Simulation summary

Within PET-OMat-S (machine-learned potential), Ta3Te5Se (space group Cm, monoclinic) is found to have a volume of 25.6 Å³/atom.
MnRu6Al (space group P4/mmm, tetragonal) (constrained to the MnNi6Al lattice) was studied in DFT-PBE, where its mean distance to the nearest neighbour equals 2.498 Å and its mean distance from the Ru site to its 12 nearest neighbours equals 2.523 Å.
Ag2Mn2TeO6 (space group C2/m, monoclinic) was studied in PBE+U, where its lattice constant a equals 5.583 Å, its lattice constant b equals 9.663 Å, its lattice constant c equals 6.412 Å and its β of the conventional cell equals 98.80 °.
W3MoS8 (space group Pmm2) (-3.6% biaxial strain in the (010) plane) was studied in DFT (LDA), where its calculated smallest direct gap equals 1.095 eV. Experiment gives Mo0.25W0.75S2 (alloy, P63/mmc) a band gap of 2.27 eV (1 layer, 300 K, scanning tunnelling spectroscopy).
Within DFT-PBE, ordered W0.5Mo0.5 (space group Cmmm, orthorhombic) (-1.5% biaxial strain parallel to (010)) (remark: doubtful) is found to have an energy relative to the unstrained cell of 11.64 meV/atom.
Mn2Ni4HgGe (space group R-3m, rhombohedral) was studied in DFT-PBE, where its density equals 9.769 g/cm³, its mean distance to the nearest neighbour equals 2.471 Å, its lattice constant a equals 4.185 Å, its lattice constant c equals 20.77 Å and its mean distance from the Ni site to its first shell of neighbours equals 2.691 Å.
Within DFT-PBE, NbWCN (space group Pmma, orthorhombic) is found to have a density of states within about 0.2 eV of the Fermi level of 0.236 states/eV per atom.
Within r2SCAN+D3(BJ), ordered TiSe0.75Te1.25 (space group Pm, monoclinic) is found to have a density of states within about 0.4 eV of the Fermi level of 0.337 states/eV per atom.
Within PET-OMAD-S+D3(BJ) (machine-learned potential), PbSnP2 (space group R3m) is found to have a formation energy of 0.16 eV/atom.
TaNb2C3 (space group Amm2) was studied in SevenNet-l3i5 (machine-learned potential), where its shear modulus (Hill average) equals 140.5 GPa and its Young's modulus (Hill average) equals 364.9 GPa.
Within DFT-HSE06, AlB3N4 (space group C2/m) is found to have a calculated band gap of 4.01 eV.
Ga3PAs2 (space group P3m1, trigonal) was studied in PET-OMAD-S (machine-learned potential), where its bulk modulus equals 68 GPa.